Calculated properties

PET-OMat-S (machine-learned potential) run on NiPtRu₂ (space group P-6m2) finished: minimum optical phonon frequency ω_min at the Γ point (imaginary modes negative) = 95.80 cm⁻¹
rev-vdW-DF2 run on HfSSe (space group P3m1) finished: minimum optical phonon frequency ω_min at the Γ point (imaginary modes negative) = 99.43 cm⁻¹
Stillinger-Weber (force field) run on ordered HgSe₀.₅Te₀.₅ (space group P-4m2), -3% uniaxial deformation along [001] finished: minimum optical phonon frequency ω_min at the Γ point (imaginary modes negative) = 58.13 cm⁻¹
DFT-PBEsol run on matlockite-type ClFSr, +3% uniaxial deformation along [100] finished: minimum optical phonon frequency ω_min at the Γ point (imaginary modes negative) = 101.5 cm⁻¹, average high-frequency dielectric constant = 2.975, n∞ (orientational average) = 1.725; vs measured: unstrained ClFSr (P4/nmm): refractive index 1.644 (at 589 nm, in the basal plane, grain immersion in white light); unstrained ClFSr (P4/nmm): electronic permittivity 2.645 (along c)